formula & space group & method & result & observed \\
\hline
Nb2 O15 Pb2 Se4 & C2/c & PBE & a-axis lattice constant 27.010 angstrom; unit-cell parameter b 7.224 angstrom; lattice parameter c 7.839 angstrom; β angle 94.26 ° & - \\
zircon-type YCrO$_{4}$ & - & RPBE & a-axis lattice constant 7.256 angstrom; lattice parameter c 6.317 angstrom & a = 7.089, c = 6.281 Å (zircon, 300 K, powder XRD) \\
AlB2-type YB$_{2}$ & - & HSE06 & a-axis lattice constant 3.289 angstrom; lattice parameter c 3.847 angstrom & a = 3.304, c = 3.846 Å (diffraction) \\
CuAlTe$_{2}$ (copper aluminum telluride) & I$\bar{4}$2d & r2SCAN & a-axis lattice constant 6.060 angstrom; lattice parameter c 12.006 angstrom & a = 5.976, c = 11.8 Å (chalcopyrite, 298 K) \\
O3-LiVO$_{2}$ & - & HSEsol & a-axis lattice constant 2.885 angstrom; lattice parameter c 14.403 angstrom & a = 2.83, c = 14.87 Å (O3) \\
Ni2SiO4 & Fd-3m & r2SCAN+rVV10 & a-axis lattice constant 8.020 angstrom & a = 8.044 Å (296 K, diffraction) \\
β-RuP$_{4}$ & - & PBE & a-axis lattice constant 4.744 angstrom; unit-cell parameter b 7.201 angstrom; lattice parameter c 7.579 angstrom; unit-cell parameter α 111.19 °; β angle 90.37 °; angle between the a and b axes 100.43 ° & a = 4.713 Å (diffraction, on the paper's own axes) \\
Cs$_{2}$HgSn$_{3}$Se$_{8}$ (cesium mercury tin selenide) & P2$_{1}$2$_{1}$2$_{1}$ & PBEsol & a-axis lattice constant 7.951 angstrom; unit-cell parameter b 12.536 angstrom; lattice parameter c 18.500 angstrom & a = 7.92, b = 12.666, c = 18.538 Å (293 K, diffraction, on the paper's own axes) \\